formula; space group; case; method; result; lab value
TaPt2SSe5; P3m1; (0001) in-plane biaxial strain of -0.8%; SCAN; density of states within about 0.2 eV of the Fermi energy 0.228 states/eV per atom; -
Sn4CdS3Se2; I4mm; -; r2SCAN meta-GGA; density of states within about 0.2 eV of the Fermi energy 0.026 states/eV per atom; -
NbZrCN; Pmm2; -; r²SCAN-L; density of states within about 0.2 eV of the Fermi energy 0.243 states/eV per atom; -
InGaPSb; R3m; +2.4% uniaxial strain along [0001]; HSE06 hybrid DFT; "density of states within about 0.2 eV of the Fermi energy 0.037 states/eV per atom; strain energy per atom 5.234 meV per atom; applied uniaxial stress (σ > 0 for tension) 2.549 GPa"; -
Cu3Au-type Pt3In; -; [001] axis strained uniaxially by +1.2%; r2SCAN meta-GGA; "density of states within about 0.2 eV of the Fermi energy 0.735 states/eV per atom; mean magnitude of the group velocity on the Fermi surface 4.100 10⁵ m/s; strain energy per atom 1.177 meV per atom; applied uniaxial stress (σ > 0 for tension) 1.895 GPa"; -
ScCu4ZnAl2; P4/mmm; -; r²SCAN+SOC; density of states within about 0.2 eV of the Fermi energy 0.360 states/eV per atom; -
alpha-Ti; -; [0001] axis strained by +2%, remaining dimensions unchanged; r2SCAN meta-GGA; "density of states within about 0.2 eV of the Fermi energy 0.961 states/eV per atom; mean magnitude of the group velocity on the Fermi surface 3.002 10⁵ m/s; direction-averaged Drude plasma frequency 3.763 eV; intraband plasma frequency ωp (E ∥ ab) 3.662 eV; unscreened plasma frequency along c 3.958 eV; mean ρ0 × λ over crystal directions 12.48 10⁻¹⁶ Ω m²"; unstrained Ti (P63/mmc): plasma energy = 2.52 eV (Drude fit by eye to infrared optical constants)
Ni6GaAs; P4/mmm; -; rev-vdW-DF2; density of states within about 0.2 eV of the Fermi energy 0.707 states/eV per atom; -
B2 PdCu; Pm-3m; at p = 12 GPa; DFT-LDA; "density of states within about 0.2 eV of the Fermi energy 0.934 states/eV per atom; mean magnitude of the group velocity on the Fermi surface 3.284 10⁵ m/s"; -
HfNiP; P-6m2; -; DFT-LDA; "density of states within about 0.2 eV of the Fermi energy 0.541 states/eV per atom; mean magnitude of the group velocity on the Fermi surface 4.360 10⁵ m/s"; -
HfTiCu4In2; P4/mmm; -; SCAN; density of states within about 0.2 eV of the Fermi energy 0.370 states/eV per atom; -
YMgAl; Imma; -; HISS; density of states within about 0.2 eV of the Fermi energy 0.506 states/eV per atom; -
TiZrB4; P6/mmm; -; DFT (PBEsol); "density of states within about 0.2 eV of the Fermi energy 0.134 states/eV per atom; Hill-averaged shear modulus GH 254.1 GPa; Young's modulus (Voigt–Reuss–Hill average) 572.8 GPa; c11 623.1 GPa; c12 59.76 GPa; c13 121.6 GPa"; -
CdSe; Fm-3m; (110) in-plane biaxial strain of -1.2%; r2SCAN meta-GGA; "density of states within about 0.2 eV of the Fermi energy 0.153 states/eV per atom; mean magnitude of the group velocity on the Fermi surface 3.133 10⁵ m/s; strain energy per atom 2.556 meV per atom; avg. in-plane stress (+ = tension) -1.498 GPa"; -
Fe5Ga; Cmmm; -; MS-PBEl; "density of states within about 0.2 eV of the Fermi energy 0.594 states/eV per atom; spin polarization near the Fermi level -20.35 %; maximum spin magnetic moment on a single atom 2.586 μ_B"; -
TiWAl; Cmcm; -; r2SCAN meta-GGA; "density of states within about 0.2 eV of the Fermi energy 0.638 states/eV per atom; direction-averaged Drude plasma frequency 4.226 eV; mean ρ0 × λ over crystal directions 12.67 10⁻¹⁶ Ω m²"; -
ScAg5Si; P4/mmm; -; DFT (PBEsol); density of states within about 0.2 eV of the Fermi energy 0.499 states/eV per atom; -
Ti3Ru2Cu; P4/mmm; -; DFT-LDA; density of states within about 0.2 eV of the Fermi energy 0.729 states/eV per atom; -
BaCa2Y; P4/mmm; -; HSE03; "density of states within about 0.2 eV of the Fermi energy 1.232 states/eV per atom; mean magnitude of the group velocity on the Fermi surface 1.631 10⁵ m/s"; -
CoZn3; I4/mmm; using the CoPt3 cell parameters; HSE06 hybrid DFT; "density of states within about 0.2 eV of the Fermi energy 0.217 states/eV per atom; spin polarization near the Fermi level -10.32 %; maximum spin magnetic moment on a single atom 1.988 μ_B"; -
Sc2MoZn; P4/mmm; -; DFT-LDA; "density of states within about 0.2 eV of the Fermi energy 1.218 states/eV per atom; mean magnitude of the group velocity on the Fermi surface 3.441 10⁵ m/s"; -
PtNi5; P-6m2; under biaxial strain of +1.5% in the (0001) plane, other dimensions fixed; DFT-LDA; "density of states within about 0.2 eV of the Fermi energy 2.019 states/eV per atom; spin polarization near the Fermi level -80.30 %; maximum spin magnetic moment on a single atom 0.667 μ_B; strain energy per atom 8.298 meV per atom; avg. in-plane stress (+ = tension) 7.923 GPa"; -
MnTe2; P-3m1; -; r²SCAN+rVV10; "density of states within about 0.2 eV of the Fermi energy 0.396 states/eV per atom; mean magnitude of the group velocity on the Fermi surface 6.261 10⁵ m/s; spin polarization near the Fermi level 66.76 %; maximum spin magnetic moment on a single atom 3.757 μ_B"; MnTe2 (pyrite, Pa-3): ordered moment = 5 μB (for Mn)
B4N3As; P3m1; -; DFT (PBEsol); density of states within about 0.2 eV of the Fermi energy 0.194 states/eV per atom; -